orthorhombic Ca3ScNSb2 [Immm, No. 71] (+0.5% [010] uniaxial strain) was studied in PBEsol, where its electronic DOS in a window of about ±0.2 eV centered on the Fermi energy equals 0.038 states/eV per atom, its E(ε) − E(0) equals 0.207 meV atom⁻¹ and its uniaxial stress σ (positive in tension) equals 0.621 GPa.

tetragonal CaWS4 [I4_1/a, No. 88] was studied in r2SCAN, where its ρ_calc equals 3.987 g/cm^3, its mean NN distance equals 2.326 angstrom, its a-axis lattice constant equals 6.231 angstrom, its unit cell dimension c equals 15.11 angstrom and its d_avg (S site to first-shell neighbours) equals 2.199 angstrom.

Within optPBE-vdW, 6H hexagonal perovskite Ba3SrTa2O9 (pressure: 6 GPa) is found to have an average volume per atom of 15.9 Å^3/atom. In the lab, Ba3SrTa2O9 (P63/m) at ambient pressure shows a volume of 16.35 Å³/atom (diffraction).

Within MACE-MPA-0 (machine-learned potential), TaNb3Mo3Al [R3] is found to have a bulk modulus of 188 GPa.